First-principles data

With PET-OMAD-S (machine-learned potential), we obtain for NbIr in Pmma, No. 51 a formation energy of -0.51 eV/atom.

Calculations on Sr4TiV3O12 in C2/m, No. 12 with PBE+U yield a formation energy of -3.07 eV/atom.

Calculations on ordered Al0.25In0.75N in Imm2, No. 44 with PBE+D3(BJ) yield a formation energy of 0.09 eV/atom.

Calculations on BaTiO2S in P4/mmm, No. 123 with DFT (PBEsol) yield a formation energy of -2.45 eV/atom.

Calculations on LiScSe2 in Imma, No. 74 with DFT (r2SCAN) yield a formation energy of -1.81 eV/atom.

Calculations on Co2CuAl3 in C2/m, No. 12 with PET-OMat-S (machine-learned potential) yield a formation energy of -0.22 eV/atom.

With DFT (PBEsol), we obtain for Fe3Co3Pb2C2 in P-4m2, No. 115 a formation energy of 0.22 eV/atom.

Calculations on ordered CdS0.25Se0.5Te0.25 in P3m1, No. 156 (P3m1 ordered phase, 10% dissimilar pairs) with PET-MAD-S 1.6 (machine-learned potential) yield a formation energy of -0.71 eV/atom.

With PET-OMat-S (machine-learned potential), we obtain for Ge2SnN4 in Pm, No. 6 a formation energy of 0.07 eV/atom.

With DFT (r2SCAN), we obtain for GeBiSbTe4 in I-4m2, No. 119 a formation energy of -0.02 eV/atom.

With DFT (PBEsol), we obtain for TaZr2GeO8 in P-4m2, No. 115 a formation energy of -2.75 eV/atom.

Calculations on GaP in P-6m2, No. 187 with MS2 yield a formation energy of 0.15 eV/atom. Experiment gives GaP (zincblende, F-43m) a formation enthalpy of -100.2 kJ/mol (298 K).

With MACE-MPA-0 (machine-learned potential), we obtain for GaBNP in P-6m2, No. 187 (remark: doubtful: it includes the strain energy of another functional's geometry) a formation energy of -0.13 eV/atom.

Calculations on Ba2BiNbO6 in P4/mmm, No. 123 with MS2 (remark: doubtful: it includes the strain energy of another functional's geometry) yield a formation energy of -2.44 eV/atom.

With DFT (PBE), we obtain for rock-salt LaN a formation energy of -1.32 eV/atom. Experimentally, it has a formation enthalpy of -303.3 kJ/mol (298 K, Barin thermochemical tables).

Calculations on PbSnCl6 in R3, No. 146 with PBE+D3 yield a formation energy of -1.10 eV/atom.